Computed values

| Crystal | Symmetry | System | Functional | Remark | Largest spin moment on one atom [μB] | experiment |
|---|---|---|---|---|---|---|
| Ca2SnO4 | #55 | Nb_Sn defect, substituted fraction x = 1/4 | PBEsol | doubtful: differences from other cells or methods may come from unequal k-meshes, smearings or other settings | 0.181 | - |
| LiMnO2 | #70 | - | WC | - | 3.493 | LiMnO2 (Pmmn): ordered moment = 3.69 μB (for Mn, at 11 K, by neutron diffraction, on a powder) |
| MoO2 | #225 | - | r2SCAN+D3(BJ)-ATM | - | 1.453 | - |
| K2RuF2Cl4 | #12 | - | r2SCAN+rVV10 | - | 1.297 | - |